PET-OMAD-S (machine-learned potential) gives TaNbAl10 (P312) (+0.75% biaxial strain in the (0001) plane) an energy relative to the unstrained cell of 1.237 meV/atom and a mean in-plane stress, positive in tension of 1.549 GPa.
PBE predicts that trigonal BaSr2Hf3O9 (No. 164) has a volume of 14.3 Å³ per atom.
CHGNet 0.3.0 (machine-learned potential) predicts that trigonal Ge5Si3 (No. 156) (remark: without LO-TO splitting) has a highest zone-center phonon of 339 cm⁻¹.
PBE+D3(BJ) predicts that monoclinic SnGe2Si3N8 (No. 6) (+1% uniaxial strain along [001]) has a volume of 12.1 Å³ per atom.
r2SCAN predicts that beta-mercuric sulfide (remark: without LO-TO splitting) has a highest zone-center phonon of 161 cm⁻¹. In experiments on HgS (F-43m), the highest zone-centre phonon is 177 cm⁻¹ (film, optical spectra).
rVV10 predicts that 2H-elemental silver has a volume of 18.2 Å³ per atom. Experimentally, it has a volume of 17.81 Å³/atom (diffraction).
LDA gives Nb4AsP3 (C2) a formation energy of -1.02 eV per atom.
PET-OMat-S (machine-learned potential) gives hexagonal DyH3O3 a volume of 8.8 Å³ per atom. Experimentally, DyH3O3 (P63/m) has a volume of 8.74 Å³/atom (diffraction).
r2SCAN gives β-tungsten silicide a volume of 13.4 Å³ per atom. Measurements on WSi2 (I4/mmm) find a volume of 13.48 Å³/atom (diffraction).
PBE gives triclinic HoMn3InSe6 (No. 1) a lattice constant a of 7.314 Å, a lattice constant b of 7.400 Å and a lattice constant c of 7.708 Å.
HSEsol predicts that tetragonal Pb2HfTiO6 (No. 123) has a calculated band gap of 2.85 eV.
r2SCAN gives tetragonal KCuH3 (No. 140) (-2.4% uniaxial strain along [110]) (remark: doubtful: the cells may differ in a second way, such as a distortion that only some of them made, so their differences needn't come from the stated change) an energy relative to the unstrained cell of -2.366 meV/atom and a uniaxial stress, positive in tension of 0.419 GPa.
vdW-DF-C09 predicts that LiNbO3-type manganese(II) titanate has a largest spin moment on one atom of 4.099 μB. Experimentally, MnTiO3 (R3c) has an ordered moment of 3.9 μB (for Mn, 2 K, neutron diffraction).
r2SCAN predicts that rhombohedral HfTiCN (No. 160) has a density of states within about 0.2 eV of the Fermi level of 0.285 states/eV per atom and a mean Fermi velocity of 6.944 10⁵ m/s.
PBE+D3(BJ) predicts that hexagonal NbMoS4 (No. 187) (-0.75% uniaxial strain along [11-20]) has a volume of 17.8 Å³ per atom.
PBE predicts that ThCr2Si2-type BaRu2As2 has a lattice constant a of 4.195 Å, a lattice constant c of 12.33 Å, a density of 7.487 g/cm³ and a mean distance to the nearest neighbour of 2.648 Å. In the lab, it shows a = 4.152, c = 12.25 Å (ThCr2Si2-type tetragonal, 300 K, powder XRD).